Crystal, Space group, Case, Theory, Remark, Average volume per atom [A^3/atom], experimental value
CoNiAl₂ intermetallic, P4/mmm, under an applied pressure of 3 GPa, PBE, -, 11.7, -
titanium iridium nickel silicide Ti₂IrNiSi₂, P2₁/m, [001] axis strained uniaxially by +1.5%, PET-OMat-S (machine-learned potential), -, 14.0, -
yttrium scandium indium nitride YSc₆InN₈, C2/m, under an applied pressure of 12 GPa, PBEsol, -, 11.2, -
niobium vanadium palladium phosphide NbV₄Pd₄P₄, I4/m, -, PBE, -, 14.2, -
rock-salt scandium antimonide, Fm3̄m, -, revTPSS, -, 24.9, volume = 24.87 Å³/atom (diffraction)
CuTe₂I, P2₁/c, -, r²SCAN+D3(BJ), -, 31.4, volume = 30.99 Å³/atom (diffraction)
Sn₃Si₂GeO₁₂, P2, under an applied pressure of 10 GPa, PBE, -, 12.0, -
CuScF2Cl2, P4mm, -, PBE+D3(BJ), doubtful, 16.6, -